Au4PCl [I41/amd] | r2SCAN+rVV10 | mean atomic volume 22.0 Å^3/atom
AlSi3N5 [Pm] | r2SCAN | mean atomic volume 10.5 Å^3/atom
MoSn₂Te₅ [P1̄] | r2SCAN+rVV10 | mean atomic volume 30.3 Å^3/atom
NbNi₃O₆ [Pna2₁] | r2SCAN+U | mean atomic volume 10.6 Å^3/atom
BaCoInO₄ [P1] | r2SCAN+U | mean atomic volume 14.1 Å^3/atom
Al₈Cr₂Fe₂Nd [Fmmm] | r2SCAN | mean atomic volume 15.8 Å^3/atom
Ni2Pd3Cu [P-3m1] | r2SCAN | mean atomic volume 13.2 Å^3/atom
GeO₂Ti₂ [C2/m] | r2SCAN | mean atomic volume 12.2 Å^3/atom
CaMoO₅Sr [C2] | r2SCAN | mean atomic volume 13.0 Å^3/atom
CF₆Ni [P2₁], spin polarization neglected | r2SCAN+rVV10 | mean atomic volume 10.7 Å^3/atom
Se₅Ta₂ [P2₁/m] | r2SCAN+rVV10 | mean atomic volume 23.0 Å^3/atom
Li₄Nb₂Ni₃O₁₆Pb₃ [Cm] | r2SCAN+U | mean atomic volume 11.6 Å^3/atom
ordered Ta₀.₅Nb₀.₅Sb [I4/mmm] | r2SCAN+rVV10 | mean atomic volume 22.7 Å^3/atom
Y2Cu4As5 [I4/mmm], no spin | r2SCAN+rVV10 | mean atomic volume 17.6 Å^3/atom
2H-NbS2 [P63/mmc] | r2SCAN | mean atomic volume 20.5 Å^3/atom
Ga₂N [P222₁] | r2SCAN | mean atomic volume 14.1 Å^3/atom
ilmenite silver metaantimonate [R3̄] | r2SCAN | mean atomic volume 13.8 Å^3/atom; vs measured: AgSbO3 (Fd-3m): volume 13.44 Å³/atom (298 K, diffraction)
NiFe3O5F [C2] | r2SCAN+U | mean atomic volume 10.3 Å^3/atom
ordered Bi₂Te₀.₅S₂.₅ [P2₁/m] | r2SCAN+rVV10 | mean atomic volume 26.8 Å^3/atom
In₂N [P4̄m2] | r2SCAN | mean atomic volume 19.3 Å^3/atom
GeO₄Zn₃ [P2₁2₁2₁] | r2SCAN | mean atomic volume 13.1 Å^3/atom
AuCdCuO [P4mm] | r2SCAN | mean atomic volume 16.0 Å^3/atom
BaO₆PdSc₂ [I4/mmm] | r2SCAN | mean atomic volume 14.8 Å^3/atom
Co₂Fe [P3̄m1] | r2SCAN | mean atomic volume 11.2 Å^3/atom
Co₂CrLi₃O₆ [P3̄m1] | r2SCAN+U | mean atomic volume 8.2 Å^3/atom
BaCaO₆Re₂ [P4₂/nmc] | HSE06 | mean atomic volume 12.5 Å^3/atom
Dy₂Eu₃Si₃ [Pnma] | r2SCAN | mean atomic volume 26.8 Å^3/atom
BaCu₂S₂ [P2₁/c] | r2SCAN | mean atomic volume 21.3 Å^3/atom; vs measured: BaCu2S2 (Pnma): volume 19.51 Å³/atom (diffraction)
HfZr5W2Re10 [R3m] | r2SCAN | mean atomic volume 17.5 Å^3/atom
Zr2AlSb2 [P21] | r2SCAN+rVV10 | mean atomic volume 22.2 Å^3/atom
InGaTiO5 [Pnma] | r2SCAN+U | mean atomic volume 11.0 Å^3/atom
Pb₄Po₃Sr₁₂Te₁₃ [Im3̄m] | r2SCAN+rVV10 | mean atomic volume 36.9 Å^3/atom